Simulation summary

* MgPd₃ [Pmmn, #59]: r2SCAN crystal density 9.325 g/cm^3, mean nearest-neighbour distance 2.760 Å, unit cell dimension a 4.540 Å, lattice parameter b 5.639 Å, unit-cell edge length c 4.780 Å, mean Pd-site bond distance (CN = 12) 2.786 Å
* rock-salt YN [Fm-3m]: r2SCAN crystal density 5.823 g/cm^3, mean nearest-neighbour distance 2.448 Å, unit cell dimension a 4.896 Å, mean N-site bond distance (CN = 6) 2.448 Å; vs experiment: density = 5.9 g/cm³, a = 4.894 Å (powder)
* GeSnSTe [P4/mmm]: r2SCAN crystal density 5.525 g/cm^3, mean nearest-neighbour distance 2.922 Å, unit cell dimension a 4.249 Å, unit-cell edge length c 5.843 Å, mean Ge-site bond distance (CN = 6) 2.977 Å
* Ti₃W₃C₄ [P3m1, #156]: r2SCAN crystal density 10.09 g/cm^3, mean nearest-neighbour distance 2.099 Å, unit cell dimension a 3.076 Å, unit-cell edge length c 14.92 Å, mean first-shell distance ⟨R⟩ for the W site 2.175 Å
* Zr6AlSnC2 [Fm-3m]: r2SCAN crystal density 6.367 g/cm^3, mean nearest-neighbour distance 2.457 Å, unit cell dimension a 9.078 Å, mean Zr-site bond distance (CN = 2) 2.269 Å
* LaCu₄Sn₂ [I4/mcm, #140]: PBEsol crystal density 8.420 g/cm^3, mean nearest-neighbour distance 2.612 Å, unit cell dimension a 8.067 Å, unit-cell edge length c 7.643 Å, mean La-site bond distance (CN = 18) 3.440 Å
* TaCo₂Pd [Pmmn, #59]: r2SCAN crystal density 12.66 g/cm^3, mean nearest-neighbour distance 2.590 Å, unit cell dimension a 4.329 Å, lattice parameter b 5.344 Å, unit-cell edge length c 4.595 Å, mean Co-site bond distance (CN = 12) 2.652 Å
* NdHgPO [R-3m]: PBEsol crystal density 8.552 g/cm^3, mean nearest-neighbour distance 2.372 Å, unit cell dimension a 4.093 Å, unit-cell edge length c 31.46 Å, mean Hg-site bond distance (CN = 4) 2.622 Å
* Zr₆GeSb₂ [P6̄2m, #189], P6̄2m-ordered, unlike-pair fraction 42%: r2SCAN crystal density 7.225 g/cm^3, mean nearest-neighbour distance 2.877 Å, unit cell dimension a 7.571 Å, unit-cell edge length c 7.996 Å
* Sn7Se6Te [C2/m]: r2SCAN crystal density 6.073 g/cm^3, mean nearest-neighbour distance 3.001 Å, unit cell dimension a 18.73 Å, lattice parameter b 4.296 Å, unit-cell edge length c 10.49 Å, β (conventional cell) 111.9 degrees
* GdAsSO₂ [Cm, #8]: PBEsol crystal density 5.751 g/cm^3, mean nearest-neighbour distance 2.015 Å, unit cell dimension a 8.505 Å, lattice parameter b 9.004 Å, unit-cell edge length c 4.470 Å, β (conventional cell) 92.05 degrees
* CaCoPd₂Ga₄ [R3̄m, #166]: PBEsol crystal density 7.411 g/cm^3, mean nearest-neighbour distance 2.590 Å, unit cell dimension a 4.165 Å, unit-cell edge length c 26.44 Å, mean Pd-site bond distance (CN = 10) 2.692 Å
* CuSn₃O₄ [P4mm, #99]: r2SCAN+rVV10 crystal density 6.187 g/cm^3, mean nearest-neighbour distance 2.111 Å, unit cell dimension a 3.797 Å, unit-cell edge length c 18.00 Å, mean Cu-site bond distance (CN = 4) 1.934 Å
* SrMgLa2O5 [Immm]: r2SCAN crystal density 5.754 g/cm^3, mean nearest-neighbour distance 2.267 Å, unit cell dimension a 3.841 Å, lattice parameter b 5.959 Å, unit-cell edge length c 11.85 Å, mean Sr-site bond distance (CN = 10) 2.954 Å
* AlAsSSe₃ [P1, #1]: HSE06 crystal density 3.719 g/cm^3, mean nearest-neighbour distance 2.273 Å, unit cell dimension a 5.912 Å, lattice parameter b 6.019 Å, unit-cell edge length c 6.226 Å, mean As-site bond distance (CN = 4) 2.295 Å
* In₂GaAlN₄ [P3m1, #156]: PBEsol crystal density 6.032 g/cm^3, mean nearest-neighbour distance 1.989 Å, unit cell dimension a 3.333 Å, unit-cell edge length c 10.94 Å, mean N-site bond distance (CN = 4) 2.048 Å
* KZnCl3 [Pm-3m]: r2SCAN crystal density 2.973 g/cm^3, mean nearest-neighbour distance 2.654 Å, unit cell dimension a 4.902 Å, mean Zn-site bond distance (CN = 6) 2.451 Å
* Cr₅Sn [Cmmm, #65]: r2SCAN crystal density 8.259 g/cm^3, mean nearest-neighbour distance 2.471 Å, unit cell dimension a 4.090 Å, lattice parameter b 9.019 Å, unit-cell edge length c 4.128 Å, mean Sn-site bond distance (CN = 14) 2.738 Å
* Ta₂Sn₂S₇Se [P3m1, #156]: r2SCAN+rVV10 crystal density 5.781 g/cm^3, mean nearest-neighbour distance 2.526 Å, unit cell dimension a 3.533 Å, unit-cell edge length c 23.99 Å, mean Ta-site bond distance (CN = 6) 2.525 Å
* Hg₂PbS₃ [P3̄m1, #164]: r2SCAN crystal density 8.571 g/cm^3, mean nearest-neighbour distance 2.812 Å, unit cell dimension a 4.025 Å, unit-cell edge length c 9.730 Å, mean Hg-site bond distance (CN = 6) 2.790 Å
* TlVBr₆ [F4̄3m, #216]: HSE06 crystal density 4.356 g/cm^3, mean nearest-neighbour distance 2.573 Å, unit cell dimension a 10.39 Å, mean Tl-site bond distance (CN = 12) 3.676 Å
* Ba₄IrS₆ [R3̄c, #167]: r2SCAN crystal density 5.187 g/cm^3, mean nearest-neighbour distance 2.699 Å, unit cell dimension a 11.83 Å, unit-cell edge length c 14.79 Å, mean first-shell distance ⟨R⟩ for the S site 2.454 Å
* Cs₂FeH₄ [I4/mmm, #139]: PBEsol crystal density 3.343 g/cm^3, mean nearest-neighbour distance 2.034 Å, unit cell dimension a 6.334 Å, unit-cell edge length c 8.064 Å, mean Fe-site bond distance (CN = 4) 1.617 Å
* Dy₄SiSe₃ [I4/mmm, #139]: PBEsol (remark: doubtful: the run may have ended in a false, metastable or unconverged electronic or spin state) crystal density 7.947 g/cm^3, mean nearest-neighbour distance 2.868 Å, unit cell dimension a 5.752 Å, unit-cell edge length c 11.56 Å, mean Dy-site bond distance (CN = 6) 2.881 Å
* Sc₄VP₅ [Immm, #71]: r2SCAN crystal density 3.547 g/cm^3, mean nearest-neighbour distance 2.592 Å, unit cell dimension a 3.729 Å, lattice parameter b 5.251 Å, unit-cell edge length c 18.44 Å, mean V-site bond distance (CN = 6) 2.561 Å
* GdNiSi [I4₁md, #109]: PBEsol crystal density 7.545 g/cm^3, mean nearest-neighbour distance 2.509 Å, unit cell dimension a 3.978 Å, unit-cell edge length c 13.57 Å, mean Gd-site bond distance (CN = 12) 3.026 Å
* C₁₀H₆In₂F₄N₄ [C2/m, #12]: HSE06+D3 crystal density 2.402 g/cm^3, mean nearest-neighbour distance 1.355 Å, unit cell dimension a 10.64 Å, lattice parameter b 9.648 Å, unit-cell edge length c 6.586 Å, β (conventional cell) 93.79 degrees
* IrNi₄Ag [P3m1, #156]: r2SCAN crystal density 11.73 g/cm^3, mean nearest-neighbour distance 2.493 Å, unit cell dimension a 2.634 Å, unit-cell edge length c 12.60 Å, mean Ni-site bond distance (CN = 12) 2.565 Å
* L12 TiCo₃ [Pm3̄m, #221]: PBEsol crystal density 8.395 g/cm^3, mean nearest-neighbour distance 2.505 Å, unit cell dimension a 3.542 Å, mean Ti-site bond distance (CN = 12) 2.505 Å; vs experiment: a = 3.612 Å (295 K)
* Zr₄FeNiBi₂ [Pm, #6]: r2SCAN crystal density 8.907 g/cm^3, mean nearest-neighbour distance 2.632 Å, unit cell dimension a 5.834 Å, lattice parameter b 3.819 Å, unit-cell edge length c 7.853 Å, β (conventional cell) 107.0 degrees
* Cs₂TeAt₆ [I4/mmm, #139]: HSE06 crystal density 6.050 g/cm^3, mean nearest-neighbour distance 3.317 Å, unit cell dimension a 8.623 Å, unit-cell edge length c 12.21 Å, mean Cs-site bond distance (CN = 8) 4.312 Å
* Zn₄Sn₂S₃Se₃ [Cm, #8]: PBEsol crystal density 4.324 g/cm^3, mean nearest-neighbour distance 2.386 Å, unit cell dimension a 24.63 Å, lattice parameter b 3.843 Å, unit-cell edge length c 6.757 Å, β (conventional cell) 92.73 degrees